Task: estimate the GFN1-xTB (tight binding) result for W14TaMo in No. 121.
Answer: bulk modulus 275 GPa

Task: estimate the SevenNet-0 (machine-learned potential) result for AgCuCl2 in No. 156.
Answer: bulk modulus 43 GPa

Q: What does DFT-LDA give for Al2AsSb in R3m?
A: The bulk modulus is 64 GPa.

Task: estimate the DFT-LDA result for Sn2Pb2SeS3 in No. 123.
Answer: bulk modulus 65 GPa

Task: estimate the GFN1-xTB (tight binding) result for In6SbAs2P3 in No. 157.
Answer: bulk modulus 59 GPa

Task: estimate the PET-OMAD-S+D3(BJ) (machine-learned potential) result for Cd6SeS5 in No. 8.
Answer: bulk modulus 63 GPa

Task: estimate the GGA-PBE result for ordered Sc0.8Al0.2N in No. 12.
Answer: bulk modulus 206 GPa

Task: estimate the SevenNet-0 (machine-learned potential) result for Ta2VCo6Ni3 in No. 160.
Answer: bulk modulus 227 GPa

Experiment gives InAs (F-43m) a bulk modulus of 58 GPa.
Task: estimate the GGA-PBE result for zinc-blende InAs in F-43m.
Answer: bulk modulus 48 GPa

Task: estimate the MACE-MPA-0 (machine-learned potential) result for PdPt3Ge2Si2 in No. 6.
Answer: bulk modulus 155 GPa

Q: What does PET-OMat-S (machine-learned potential) give for Pt2Ni2SiGe3 in No. 107?
A: The bulk modulus is 139 GPa.

Task: estimate the DFT-LDA result for Si3C5 in P-43m.
Answer: bulk modulus 256 GPa

Q: What does PET-OMAD-S (machine-learned potential) give for ordered GaSb0.25As0.75 in No. 215?
A: The bulk modulus is 60 GPa.

Q: What does SevenNet-l3i5 (machine-learned potential) give for CaCdS2O8 in No. 38?
A: The bulk modulus is 65 GPa.

Q: What does PET-OMAD-S (machine-learned potential) give for Mg2Zn3CdSSe5 in P3m1?
A: The bulk modulus is 54 GPa.

Q: What does Stillinger-Weber (force field) give for Zn2Cd3S4Te in I-4m2?
A: The bulk modulus is 69 GPa.